Calculated properties

## monoclinic Ga$_{2}$AlAsSeS$_{2}$ (#8)
PBE0-1/3 results
transverse acoustic velocity v$_{T}$ in polycrystalline form: 2.700 km/s
elastic Debye temperature θ$_{D}$: 313.7 K

## orthorhombic trilead tetraoxide (#55)
r²SCAN results
volume: 17.0 Å³/atom
experiment: Pb3O4 (P42/mbc): volume = 18.20 Å³/atom (293 K, diffraction)

## trigonal BSeF (#156)
rev-vdW-DF2 results
calculated min. direct gap: 3.933 eV

## ScRhZn4 (F-43m), -1.2% uniaxial strain along [001]
r²SCAN results
volume: 14.2 Å³/atom

## orthorhombic TiW (#65)
GGA-PBEsol results
remark: without LO-TO splitting
maximum zone-center phonon frequency (no LO-TO splitting): 241 cm^-1

## NaFe2BiO6 (R3)
HSE results
volume: 10.9 Å³/atom

## tetragonal MgZnTe$_{2}$ (#115), -2.25% equibiaxial strain in (001), other strain components zero
GGA-PBEsol results
remark: without LO-TO splitting
maximum zone-center phonon frequency (no LO-TO splitting): 316 cm^-1

## tetragonal CsHgF (#129)
GGA-PBEsol results
hole eff. mass (directional harmonic avg.): 1.130 m_e
shear modulus (VRH average): 7.55 GPa
polycrystalline Young's modulus (Hill): 19.96 GPa
elastic stiffness constant C$_{11}$: 32.59 GPa
elastic stiffness constant C$_{12}$: 22.99 GPa

## SeAsPO6F2 (P3)
HSE06+D3 results
calculated electronic band gap: 4.15 eV

## monoclinic Sr$_{2}$ZnPbS$_{4}$ (#10)
rev-vdW-DF2 results
m$_{e}$*: 0.34 m_e

## tetragonal RbZnAs (#129)
r²SCAN results
heat of formation: -0.53 eV/atom

## HfP2 (P6/mmm)
HSE results
calculated electronic band gap: 0.00 eV

## hexagonal Ca$_{3}$ZnAl$_{3}$Ga$_{2}$ (#189)
r²SCAN results
volume: 21.2 Å³/atom

## BaSb (P-6m2)
GGA-PBEsol results
volume: 41.5 Å³/atom

## trigonal ZrSn$_{2}$S$_{4}$Se$_{2}$ (#156), under 1 GPa pressure
rVV10 results
lowest q = 0 optical phonon frequency ν$_{opt}$ (minus sign if imaginary): 24.92 cm^-1

## tetragonal RhCu$_{3}$ (#139)
LDA+SOC results
DOS near E$_{F}$ (about ±0.2 eV): 0.649 states/eV per atom

## tetragonal FeIr$_{4}$ (#87)
HSE results
remark: not the ground state
calculated electronic band gap: 0.00 eV

## trigonal Mg$_{2}$STe (#156)
DFT-LDA results
remark: doubtful
hole eff. mass (directional harmonic avg.): 0.449 m_e

## tetragonal Pt$_{2}$CoIn (#123), lattice parameters set to Pt$_{2}$AuIn values
GGA-PBEsol results
magnetic moment: 0.49 μB/atom

## Pb2ZrNbO6 (R3m)
GGA-PBEsol results
remark: without LO-TO splitting
maximum zone-center phonon frequency (no LO-TO splitting): 764 cm^-1

## Mg4ZnO5 (I4/m)
HSE results
calculated electronic band gap: 5.21 eV

## tetragonal Zn$_{2}$ScPd$_{3}$ (#123)
PET-OMAD-S (machine-learned potential) results
lowest q = 0 optical phonon frequency ν$_{opt}$ (minus sign if imaginary): 87.42 cm^-1

## CaCuSi2 (P63/mmc)
GGA-PBEsol results
bulk resistivity at room temperature: 20.8 μΩ cm

## half-Heusler TaIrGe, +2% equibiaxial strain in (110), other strain components zero
GGA-PBEsol results
ε$_{s}$: 27.3

## Cu4Si (Im-3m)
AM05 results
volume: 14.7 Å³/atom

## tetragonal La$_{2}$Ga$_{2}$AlAs$_{5}$ (#119)
PET-OMAD-S (machine-learned potential) results
volume: 28.2 Å³/atom

## MnRh (Pm-3m), +2.4% biaxial strain in the (110) plane
GGA-PBEsol results
magnetic moment: 2.04 μB/atom

## rhombohedral LiIrBi$_{2}$O$_{6}$ (#146)
optB86b-vdW results
calculated electronic band gap: 0.00 eV

## orthorhombic MnFeB$_{2}$ (#38)
PBEsol+SOC results
DOS near E$_{F}$ (about ±0.2 eV): 0.578 states/eV per atom
largest single-site spin moment (m$_{max}$): 1.962 μ_B
magnitude of the largest atomic orbital magnetic moment: 0.026 μ_B

## tetragonal TiRh$_{2}$Zn (#123)
r²SCAN+rVV10 results
heat of formation: -0.81 eV/atom

## tetragonal Sr$_{2}$Fe$_{2}$OSe$_{2}$F$_{2}$ (#139), under 4 GPa pressure
HSE results
remark: doubtful
calculated electronic band gap: 1.53 eV

## rhombohedral Y$_{2}$ZnPd$_{3}$ (#166)
PET-OMat-S (machine-learned potential) results
elastic stiffness constant C$_{44}$: 19.96 GPa
Voigt-Reuss-Hill Poisson ratio ν$_{VRH}$: 0.345
aggregate compressional wave velocity V$_{P}$: 4.199 km/s
transverse acoustic velocity v$_{T}$ in polycrystalline form: 2.045 km/s
elastic Debye temperature θ$_{D}$: 256.7 K